Calculated properties

When Ga4PAsSb2 [Cm, #8] (under biaxial strain of -1% in the (001) plane) is calculated with MACE-MPA-0 (machine-learned potential), the volume is 25.4 Å³/atom. We ran CHGNet 0.3.0 (machine-learned potential) on GaB2P3 [Cmc2_1, #36] and found that its volume is 14.4 Å³/atom. When TaWSSe3 [P3m1, #156] (under biaxial strain of -0.75% in the (0001) plane) is calculated with PBE+D3(BJ), the volume is 19.7 Å³/atom. We ran PET-OMat-S (machine-learned potential) on TiZrC2 [P63mc] and found that its volume is 14.4 Å³/atom. We ran PBEsol on InSbNAs [P3m1, #156] and found that its volume is 22.3 Å³/atom. We ran PBEsol on Ti5NbN6 [P-3m1, #164] and found that its volume is 9.5 Å³/atom. We ran SevenNet-0+D3(BJ) (machine-learned potential) on Ba2ZrTiO6 [P4/mmm, #123] (under biaxial strain of +1.5% in the (110) plane) and found that its volume is 14.3 Å³/atom. Measurements on unstrained ZrSe3 (P21/m) find a volume of 23.74 Å³/atom (diffraction). When zirconium triselenide [P2_1/m, #11] (+1% uniaxial strain parallel to [010]) is calculated with PBE+D3(BJ), the volume is 23.1 Å³/atom. When LaScAl2O6 [P4/mmm, #123] is calculated with SevenNet-l3i5 (machine-learned potential), the volume is 10.4 Å³/atom. In experiments on unstrained ZrC (Fm-3m), the volume is 12.98 Å³/atom (298 K, diffraction). When rock-salt zirconium(IV) carbide [Fm-3m, #225] (+3% uniaxial strain parallel to [001]) is calculated with PBE, the volume is 13.3 Å³/atom. Measurements on unstrained PbSe2O5 (P21/c) find a volume of 15.58 Å³/atom (295 K, diffraction). When lead diselenite [P2_1/c, #14] (-0.5% uniaxial strain parallel to [010]) is calculated with r2SCAN, the volume is 15.9 Å³/atom. We ran PBEsol on InAlAs2 [P4/mmm, #123] and found that its volume is 20.5 Å³/atom. We ran MACE-MPA-0 (machine-learned potential) on TaWC2 [P4/mmm, #123] and found that its volume is 10.8 Å³/atom. We ran MACE-MPA-0 (machine-learned potential) on BaCaYPO6 [F-43m, #216] and found that its volume is 12.7 Å³/atom. We ran PBE on Bi2Mn2O3Se2 [I4/mmm, #139] (remark: not the ground state) and found that its volume is 17.4 Å³/atom. We ran PBE+U on RbLaV2O7 [P4/mmm, #123] and found that its volume is 13.9 Å³/atom. When normal spinel dizinc stannate is calculated with PBE, the volume is 11.9 Å³/atom. In the lab, GaI3O9 (P63) shows a volume of 14.56 Å³/atom (290 K, diffraction). When GaI3O9 [P6_3, #173] is calculated with PBEsol, the volume is 14.2 Å³/atom. When HfTi2O6 [P-3m1] is calculated with PBE, the volume is 10.0 Å³/atom. We ran PET-OMAD-S (machine-learned potential) on AgCu5Sn2 [Pmm2, #25] (under biaxial strain of +0.8% in the (001) plane) and found that its volume is 14.7 Å³/atom. We ran PBEsol on TaNbCN [P3m1] and found that its volume is 10.9 Å³/atom. Measurements on K2PtBr6 (Fm-3m) find a volume of 30.80 Å³/atom (diffraction). When cubic dipotassium hexabromoplatinate [Fm-3m, #225] is calculated with PET-MAD-S 1.6 (machine-learned potential), the volume is 31.1 Å³/atom. When In2GaAlAs4 [Pmm2] (+3.6% biaxial strain in the (010) plane) is calculated with CHGNet 0.3.0 (machine-learned potential), the volume is 27.1 Å³/atom. We ran non-SCC DFTB (tight binding) on Si2C3 [R3m, #160] (remark: doubtful: it relaxed to a cell whose proportions differ from the given one's by over 8%) and found that its volume is 10.7 Å³/atom.